With GGA-PBEsol, we obtain for O₆Pb₂TiZr (space group P4mm) a lattice constant a of 5.634 Å, a lattice constant c of 4.264 Å, a density of 7.968 g/cm³ and a mean distance to the nearest neighbour of 2.038 Å. With MACE-MPA-0 (machine-learned potential), we obtain for In₃Ni₂ (space group P3̄m1) a volume of 18.3 Å³ per atom. Experiment gives it a volume of 17.65 Å³/atom (diffraction). With GGA-PBE, we obtain for ZnHfO3 (space group R3c) a lattice constant a of 5.329 Å, a lattice constant c of 14.46 Å, a density of 8.176 g/cm³, a mean distance to the nearest neighbour of 2.018 Å, a shortest distance from Hf to its first shell of neighbours of 2.063 Å and a longest distance from Hf to its first shell of neighbours of 2.132 Å. With PBE+U, we obtain for K₂Mn₂O₇Sb₂ (space group P3̄m1) a lattice constant a of 6.023 Å and a lattice constant c of 8.324 Å. Calculations on rocksalt CV (space group Fm3̄m) (at 3 GPa) with RPBE yield a density of states within about 0.2 eV of the Fermi level of 0.572 states/eV per atom and a mean Fermi velocity of 4.612 10⁵ m/s. With GLLB-SC, we obtain for an ultrathin sheet of Bi₄S₃Te₃ a mean electron effective mass of 0.17 electron masses. With SevenNet-l3i5 (machine-learned potential), we obtain for Co2RhNiP2 (space group P-62m) a lowest optical phonon at the zone centre (negative if imaginary) of -92.44 cm⁻¹. Calculations on MoN₅W₄ (space group Amm2) (-1% uniaxial strain along [010]) with GGA-PBE yield a volume of 10.3 Å³ per atom. Calculations on BaO₉Sr₂Ti₃ (space group P3̄m1) with rigid-ion Morse (force field) yield a bulk modulus of 166 GPa. Calculations on stannite Cu₂Se₄SnZn (-3% uniaxial strain along [001], other dimensions held) with PET-OMat-S (machine-learned potential) yield an energy relative to the unstrained cell of 5.195 meV/atom and a uniaxial stress, positive in tension of -2.349 GPa. Calculations on AgCu₂Ge (space group Pm) with SevenNet-l3i5 (machine-learned potential) yield a lowest optical phonon at the zone centre (negative if imaginary) of 54.79 cm⁻¹. With PBEsol0, we obtain for HfLi₂MoO₆ (space group R3̄) a theoretical smallest direct gap of 4.465 eV. With GGA-PBEsol, we obtain for MgNbO₆Ta (space group P4̄2₁m) a mean electron effective mass of 1.98 electron masses. With r²SCAN, we obtain for MgNiFe4O8 (space group R3m) (-2.4% biaxial strain in the (0001) plane, other dimensions held) (remark: not the ground state) a largest spin moment on one atom of 4.146 μB and a mean in-plane stress, positive in tension of -11.64 GPa. Calculations on KLaHfO4 (space group P4/nmm) with GGA-PBEsol yield a density of 6.440 g/cm³, a mean distance to the nearest neighbour of 2.159 Å, a lattice constant a of 3.965 Å, a lattice constant c of 13.79 Å and a mean distance from the Hf site to its 5 nearest neighbours of 2.021 Å. With GGA-PBEsol, we obtain for AgAl₂Co (space group P4/mmm) (+1% uniaxial strain along [001]) a lattice constant a of 2.840 Å, a lattice constant c of 6.765 Å, a density of 6.719 g/cm³, a mean distance to the nearest neighbour of 2.542 Å, a shortest distance from Ag to its first shell of neighbours of 2.821 Å and a longest distance from Ag to its first shell of neighbours of 2.840 Å.